DFT results

| Crystal | Symmetry | System | Functional | Remark | Result | experiment |
|---|---|---|---|---|---|---|
| Ir2AlSi2 | P-3m1, #164 | - | MACE-MPA-0 (machine-learned potential) | without LO-TO splitting | highest phonon wavenumber at q = 0 (without LO–TO splitting) 370 1/cm | - |
| ordered Mg0.5Zn0.5Br2 | Cmmm, #65 | - | PBE+D3 | - | direction-averaged hole mass mh (harmonic mean) 1.186 m_0 | - |
| V3Co | Pm-3n | - | GGA-PBEsol | - | lattice parameter a 4.590 Å; theoretical density 7.271 g/cm^3; ⟨dNN⟩ 2.363 Å | a = 4.676 Å (A15) |
| InB2N2P | Cm, #8 | - | DFT-LDA | without LO-TO splitting | highest phonon wavenumber at q = 0 (without LO–TO splitting) 1224 1/cm | - |
| Ge2Ga2Te5 | P-3m1 | - | r²SCAN+SOC | doubtful: it includes the strain energy of another functional's geometry | E_form -0.10 eV atom⁻¹ | - |
| WSbI | P-6m2, #187 | under an applied pressure of 3 GPa | rev-vdW-DF2 | - | average DOS within approximately ±0.2 eV of the Fermi level 0.882 states/eV per atom | - |
| MgGeSb2 | Pna21, #33 | biaxial ε∥ = +0.5%, (001) plane | GGA-PBE | - | direction-averaged hole mass mh (harmonic mean) 0.098 m_0 | - |
| GaSc3SeTe5 | - | freestanding sheet | DFT-LDA | - | WF 5.13 eV | - |
| YInN2 | C2/m, #12 | - | GGA-PBEsol | - | calculated Eg 0.56 eV | - |
| Cs2PbSnBr6 | P4/mmm, #123 | biaxial ε∥ = -1.2%, (110) plane | GGA-PBE | - | strain energy 1.227 meV atom⁻¹; mean biaxial stress (tension positive) -0.390 GPa | - |
| LaYCr2O6 | R3 | - | revPBE | - | magnetization M 0.00 μB/atom | - |
| vanadium-gallium | P63/mmc, #194 | - | SevenNet-0 (machine-learned potential) | without LO-TO splitting | highest phonon wavenumber at q = 0 (without LO–TO splitting) 203 1/cm | - |
| Au2ZnSnS4 | I-4, #82 | - | vdW-DF-cx | - | mean atomic volume 22.6 Å³ per atom | - |
| ordered In0.25Ga0.25Al0.5P | P3m1, #156 | - | PET-MAD-S 1.6 (machine-learned potential) | - | mean atomic volume 21.7 Å³ per atom | - |
| MnFe2Pt2Ni7 | Pmmm | - | MACE-MPA-0 (machine-learned potential) | - | E_form -0.17 eV atom⁻¹ | - |
| Sc2PbSnO6 | R3, #146 | under +2.25% shear between [1-100] and [11-20] | GGA-PBEsol | - | calculated smallest valence-to-conduction band gap at the same k-point 2.281 eV | - |
| ordered W0.5Mo0.5GeSi | Amm2, #38 | - | PET-OMAD-S (machine-learned potential) | - | compression modulus 194 GPa | - |
| Ba2PbSnO6 | P4/mmm | -1% uniaxial strain along [110] | r2SCAN meta-GGA | - | strain energy 1.211 meV atom⁻¹; uniaxial tensile stress (negative in compression) -2.357 GPa | - |
| titanium dioxide | Pnma, #62 | - | GGA-PBE | - | mean atomic volume 17.0 Å³ per atom | TiO2 (P42/mnm): volume = 10.40 Å³/atom (diffraction) |
| Mg2ZnS3 | P-3m1, #164 | - | GGA-PBEsol | - | mean atomic volume 16.9 Å³ per atom | - |
| MgGa2GeN4 | I-4, #82 | - | GGA-PBE | - | mean atomic volume 12.1 Å³ per atom | - |
| RuIrCo | P3m1, #156 | biaxial ε∥ = -1.5%, (0001) plane | GGA-PBEsol | - | strain along the (0001) plane normal 0.698 % | - |
| beta-germanium nitride | - | relaxed from P63 | GGA-PBEsol | - | mean atomic volume 12.6 Å³ per atom | - |
| InGa3As4 | P-43m | - | RPBE | - | compression modulus 51 GPa | - |
| ordered Ge0.1Si0.9 | Cm, #8 | - | GGA-PBEsol | - | mean atomic volume 20.4 Å³ per atom | - |
| LiNa2SbI6 | P4/m, #83 | using the LiAg2SbI6 cell parameters | MS2 | - | calculated Eg 0.26 eV | - |
| PtNi5 | Cmmm, #65 | non-spin-polarized | TPSS | doubtful: the average over energy may be far from the value at the Fermi level itself, and can even change the other way | average DOS within approximately ±0.4 eV of the Fermi level 2.012 states/eV per atom | - |
| HoNi2Ge | Pnma | - | GGA-PBE | - | mean atomic volume 15.8 Å³ per atom | - |
| RuIr | P-6m2 | -1% biaxial strain in the (0001) plane | GGA-PBEsol | - | average DOS within approximately ±0.2 eV of the Fermi level 0.865 states/eV per atom; average electron speed at the Fermi level 5.688 10⁵ m/s; strain energy 7.118 meV atom⁻¹; mean biaxial stress (tension positive) -8.231 GPa | - |
| HfCrNO | R3m, #160 | using the HfTiNO cell parameters | DFT-LDA | - | magnetization M 0.25 μB/atom | - |
| TaMoW2 | Pmmm, #47 | - | GGA-PBEsol | - | average DOS within approximately ±0.2 eV of the Fermi level 0.406 states/eV per atom; average electron speed at the Fermi level 7.637 10⁵ m/s | - |
| FeCd13 | C2/m | - | PET-OMat-S (machine-learned potential) | - | E_form 0.05 eV atom⁻¹ | - |